Calculated properties

With r2SCAN+D3(BJ)-ATM, we obtain for rhombohedral BiAlMg2O6 (space group No. 146) an ε∞ (isotropic average) of 4.013, a direction-averaged n(0) of 2.003 and a birefringence (ne − no) of -0.148.

With r2SCAN, we obtain for cubic Mg3CaTe4 (space group No. 215) a crystallographic density Dx of 3.568 g cm⁻³, an avg. NN distance rNN of 2.844 Å, an a of 6.620 Å, a mean nearest-neighbour (NN) distance of magnesium for a coordination number of 4 of 2.818 Å and a mean nearest-neighbour (NN) distance of calcium for a coordination number of 4 of 3.025 Å.

In the lab, Zn2MgO3 (alloy, P63mc) shows a band gap of 3.99 eV (film, optical transmission). With r2SCAN, we obtain for orthorhombic Zn2MgO3 (space group No. 25) a computed direct gap Eg,dir of 1.851 eV.

With HSE06, we obtain for tetragonal Cu2PtPd5 (space group No. 139) a volume per atom of 14.2 Å³/atom.

With r2SCAN+rVV10, we obtain for triclinic Pt2Se2ClF3 (space group No. 1) (constrained to the Pt2Te2ClF3 lattice) a computed band gap of 2.01 eV.

Calculations on rhombohedral Hg4SSe2Te (space group No. 160) (constrained to the Cd4SSe2Te lattice) with r2SCAN yield an avg. NN distance rNN of 2.638 Å and a mean distance between the mercury site and the 4 closest atoms of 2.677 Å.

Calculations on tetragonal Al2InN3 (space group No. 119) (5 GPa) with r2SCAN yield a lowest Γ-point phonon frequency excluding acoustic modes (imaginary reported as negative) of 160.4 1/cm, an average lattice thermal conductivity at room temperature of 109.4 W/(m K), a κL perpendicular to c at room temperature of 135.1 W/(m K) and a lattice thermal conductivity (κxx + κyy + κzz)/3 at room temperature with one isotope per element of 110.3 W/(m K).

Calculations on hexagonal CuAgLa2Si2 (space group No. 187) with vdW-DF3-opt2 yield a volume per atom of 22.2 Å³/atom.

With PBEsol, we obtain for monoclinic Ti2Nb2CN (space group No. 6) (remark: doubtful: it relaxed to a cell whose proportions differ from the given one's by over 8%) a polycrystalline longitudinal sound velocity of 7.429 km/s, a shear sound speed (polycrystalline) of 4.023 km/s and a Debye temperature derived from elastic moduli of 568.8 K.

With PBEsol, we obtain for cubic Co2Si (space group No. 225) (-1% biaxial strain parallel to (001)) (remark: without LO-TO splitting) a highest optical phonon frequency at Γ of 443 1/cm.

Calculations on rhombohedral Sn2AuSb (space group No. 166) with PET-OMAD-S (machine-learned potential) yield a compression modulus of 66 GPa.

With r2SCAN+D4, we obtain for monoclinic Ga2InP3 (space group No. 12) a computed direct gap Eg,dir of 1.092 eV.

With HSE12s, we obtain for Nb4Co5Ir3 (space group P2/m) (remark: doubtful) a volume per atom of 14.9 Å³/atom.

Calculations on monoclinic TiHfTe6 (space group No. 6) with optB88-vdW yield a DOS within ~0.2 eV of EF of 0.338 states/eV per atom.

Calculations on Zr5VC2N4 (space group P-6m2) with HSE06 yield a computed band gap of 0.00 eV.

With PBEsol, we obtain for monoclinic RuSbS (space group No. 14) a Debye temperature derived from elastic moduli of 440.9 K.

With PBEsol, we obtain for monoclinic Si2SeS2 (space group No. 9) a me* of 1.32 mₑ.

With SevenNet-0 (machine-learned potential), we obtain for orthorhombic CdCu2SiS4 (space group No. 31) (+1.5% [010] uniaxial strain) an energy difference ΔE with respect to the unstrained lattice of 0.810 meV atom⁻¹ and a σ (uniaxial, tension positive) of 0.886 GPa.

Calculations on trigonal LiCsTeCl6 (space group No. 149) (8 GPa) with r2SCAN yield a lowest Γ-point phonon frequency excluding acoustic modes (imaginary reported as negative) of -62.40 1/cm, an ε∞ (isotropic average) of 3.805, a direction-averaged n(0) of 1.951 and a birefringence (ne − no) of -0.023.

Calculations on C11b AlCr2 (space group No. 139) (-2% [100] uniaxial strain) with PET-OMat-S (machine-learned potential) yield a lowest Γ-point phonon frequency excluding acoustic modes (imaginary reported as negative) of 219.2 1/cm.

With optB88-vdW, we obtain for rhombohedral InAgSe2 (space group No. 166) ((11-20)-plane biaxial strain: +1.5%, cell clamped out of plane) a DOS within ~0.2 eV of EF of 0.330 states/eV per atom and an average Fermi velocity of 3.712 10⁵ m/s.

Calculations on rhombohedral ZrMnF6 (space group No. 148) (constrained to the MnVF6 lattice) with r2SCAN yield an avg. NN distance rNN of 2.011 Å and a mean distance between the zirconium site and the 6 closest atoms of 2.003 Å.

Experimentally, GaP (F-43m) has a volume of 20.24 Å³/atom (diffraction). Calculations on wurtzite GaP (space group No. 186) with optB88-vdW yield a volume per atom of 21.1 Å³/atom.

Calculations on Ca6Te2S3Se (space group C2) with PET-OMat-S (machine-learned potential) yield a GH of 30.67 GPa, a VRH Young's modulus of 75.47 GPa, a Poisson's ratio (Hill) of 0.230, a polycrystalline longitudinal sound velocity of 5.044 km/s, a shear sound speed (polycrystalline) of 2.986 km/s and a Debye temperature derived from elastic moduli of 328.3 K.